Calculated properties

| Compound | Space group | System | lab value | Theory | Remark | Result |
|---|---|---|---|---|---|---|
| TaRhCoZn | F-43m | - | - | PET-OMat-S (machine-learned potential) | - | lowest optical phonon at the zone centre (negative if imaginary) 157.9 cm⁻¹ |
| HfTi2Se6 | C2/m | - | - | optPBE-vdW | - | volume 24.1 Å³ per atom |
| 1T-Sc2CCl2 | P-3m1 | - | - | LDA | - | elastic constant C33 48.73 GPa; elastic constant C44 8.76 GPa; Poisson's ratio (Hill average) 0.259 |
| C18H10Cl2O2S2 | P-1 | -1.2% uniaxial strain along [100] | unstrained C18H10Cl2O2S2 (P-1): volume 11.20 Å³/atom (130 K, diffraction) | HSE06+D3(BJ) | - | volume 11.1 Å³ per atom |
| sudovikovite (PtSe2) | - | - | a = 3.724, c = 5.062 Å (trigonal, C6), density 9.53 g/cm³ | r2SCAN+D3(BJ) | - | lattice constant a 3.733 Å; lattice constant c 5.203 Å; density 9.336 g/cm³; mean distance to the nearest neighbour 2.514 Å; shortest distance from Se to its first shell of neighbours 2.514 Å; longest distance from Se to its first shell of neighbours 2.514 Å |
| Sn2SBr2 | R-3m | - | - | r2SCAN+rVV10 | - | mean electron mass 0.29 electron masses |
| Pt2MoS6 | C2/m | - | - | PBEsol+DMFT | - | largest lasting moment of a d shell in the paramagnet 1.530 μB; largest instantaneous moment of a d shell 2.217 μB |
| SnGeSi4N8 | Pm | - | - | optB88-vdW | doubtful: it includes the strain energy of another functional's geometry | energy of formation -0.68 eV per atom |